Task: estimate the r2SCAN result for Hf3Te (space group Pm-3n).
Answer: volume 21.3 Å³ per atom

Q: What does LDA give for TaS4 (space group P4/mcc)?
A: The density of electronic states g(E) within roughly 0.2 eV on either side of the Fermi level is 0.238 states/eV per atom.

Q: What does LAK give for InGaBAlSb4 (space group Pm)?
A: The density of electronic states g(E) within roughly 0.2 eV on either side of the Fermi level is 0.025 states/eV per atom.

Task: estimate the SG4 result for TaNiCuSi2 (space group I-4m2).
Answer: lowest optical phonon frequency at Γ (imaginary shown as negative) 140.7 cm-1

Task: estimate the WC result for Pd2PtAu (space group P4/mmm).
Answer: calculated band-gap energy 0.00 eV

Task: estimate the MACE-MPA-0 (machine-learned potential) result for Cr3VCN (space group Imm2).
Answer: Hill shear modulus 81.84 GPa, Young's modulus (Voigt–Reuss–Hill average) 214.8 GPa, Hill-averaged Poisson ratio 0.312, isotropic aggregate V_P 6.844 km s⁻¹, polycrystalline transverse sound velocity 3.574 km s⁻¹ and elastic Debye temperature θ_D 551.4 K

Q: What does HSE06+D3(BJ) give for alpha-Bi2SeO5 (space group Aem2)?
A: The calculated E_g^dir is 4.134 eV.

Task: estimate the GFN1-xTB (tight binding) result for CSi5 (space group P3m1).
Answer: volume 18.3 Å³ per atom

Task: estimate the PBEsol result for Mg3ZnTe4 (space group P-43m) (+3% biaxial strain in the (111) plane).
Answer: strain energy 11.87 meV per atom and average in-plane stress (σ_xx + σ_yy)/2 (tensile > 0) 1.938 GPa

Q: What does LDA give for tetragonal CHN (at 3 GPa)?
A: The volume is 9.1 Å³ per atom.

Task: estimate the PBEsol result for AlPO4 (space group P21) (+2.4% biaxial strain in the (001) plane, other dimensions held).
Answer: lowest optical phonon frequency at Γ (imaginary shown as negative) -30.67 cm-1

Task: estimate the r2SCAN result for Ga3VO7 (space group R3m) (+2% biaxial strain in the (11-20) plane, other dimensions held).
Answer: ⟨d_NN⟩ 1.815 Å, shortest Ga–neighbor distance in the first coordination shell 1.874 Å and longest Ga–neighbour distance in the first coordination sphere 2.071 Å

Task: estimate the MACE-MPA-0 (machine-learned potential) result for Li2AcAlTe3S (space group Cm).
Answer: E_form -1.17 eV atom⁻¹

Task: estimate the r²SCAN+D3(BJ) result for Sc2Hf2O7 (space group Fd-3m).
Answer: m_e* 0.69 m0

Task: estimate the r2SCAN result for In4AsSb3 (space group P-4m2).
Answer: Hill shear modulus 22.94 GPa, Young's modulus (Voigt–Reuss–Hill average) 59.06 GPa, C11 81.44 GPa, C12 22.26 GPa, C13 35.90 GPa and C33 66.14 GPa

Q: What does r²SCAN+D3(BJ)-ATM give for CsLuO2 (space group P6_3/mmc)?
A: The lowest optical phonon frequency at Γ (imaginary shown as negative) is 35.44 cm-1, the average electronic part of the relative permittivity is 3.945, the direction-averaged n(0) is 1.986 and the birefringence Δn (n_e − n_o) is -0.049.

Q: What does r2SCAN give for AuInSe4 (space group C2/m)?
A: The volume is 24.5 Å³ per atom.

Task: estimate the PBEsol result for BaSi2 (space group P6/mmm) (-0.5% uniaxial strain along [11-20]).
Answer: density of electronic states g(E) within roughly 0.2 eV on either side of the Fermi level 0.580 states/eV per atom, ⟨v_F⟩ 5.491 10⁵ m/s, strain energy 0.067 meV per atom and stress along the uniaxial loading direction (positive for tension) -0.222 GPa

Q: What does PBEsol give for InAl2P2Sb (space group Cm) (+2.4% uniaxial strain along [100])?
A: The strain energy is 4.763 meV per atom and the stress along the uniaxial loading direction (positive for tension) is 2.598 GPa.

Q: What does MS-B86bl give for WAs2 (space group C2/m) (-1% biaxial strain in the (001) plane)?
A: The volume is 16.6 Å³ per atom.

Task: estimate the r²SCAN-L result for MgRuGa (space group Cmcm).
Answer: volume 15.7 Å³ per atom

Q: What does r2SCAN give for MgZn3Se4 (space group Pmm2)?
A: The lowest optical phonon frequency at Γ (imaginary shown as negative) is 59.36 cm-1, the directionally averaged lattice thermal conductivity κ_L at 300 K is 12.91 W m-1 K-1 and the directionally averaged lattice thermal conductivity at 300 K without isotope scattering is 13.54 W m-1 K-1.

Task: estimate the r2SCAN result for hcp In (started as Cmcm) (remark: doubtful).
Answer: relative energy vs. the I4/mmm polymorph 7.15 meV per atom

Task: estimate the PBEsol result for Mg2SrWO6 (space group C2/m).
Answer: calculated E_g^dir 3.220 eV

Q: What does PBEsol+U give for CaZnOTe (space group P6_3mc)?
A: The calculated E_g^dir is 1.732 eV.

Experimentally, VPt (P4/mmm) has a volume of 14.08 Å³/atom (diffraction).
Task: estimate the OFR2 result for VPt (space group P4/mmm).
Answer: volume 13.9 Å³ per atom

Q: What does LDA give for InAl5Sb6 (space group P3m1)?
A: The calculated band-gap energy is 0.53 eV.

Task: estimate the HSE06 result for In3Ga2AlAs6 (space group C222).
Answer: calculated band-gap energy 0.92 eV

Task: estimate the LDA result for BaTiN2 (space group P4/nmm) (remark: doubtful).
Answer: m_e* 0.20 m0

Task: estimate the HSE06+BSE result for Br3F (space group Cmc2_1).
Answer: E_b^exc of the direct-exciton ground state 1.755 eV and lowest dipole-allowed exciton energy 1.873 eV

Q: What does rev-vdW-DF2 give for Sn3Ge8Pb (space group P3m1)?
A: The volume is 28.9 Å³ per atom.

Q: What does PET-MAD-S 1.6 (machine-learned potential) give for Rb3AuI2 (space group I4/mmm)?
A: The bulk modulus B_0 is 10 GPa.